Calculated properties

crystal; space group; case; theory; calculated smallest valence-to-conduction band gap at the same k-point [eV]; measured
In2GaPAs2; Cm; -; PBE0@PBE; 1.466; -
rhombohedral InAlPAs(11-20) surface; R3m, #160; slab thickness = 6.1 Å; HSE06@PBE; 1.092; -
trigonal SnO2(0001) surface; P3221, #154; slab thickness = 6.4 Å; r2SCAN; 1.968; bulk SnO2 (rutile, P42/mnm): band gap 3.8 eV (powder, UV-vis-NIR diffuse reflectance)
monoclinic Ga2S2Se; Cc, #9; -; GLLB-SC; 2.277; -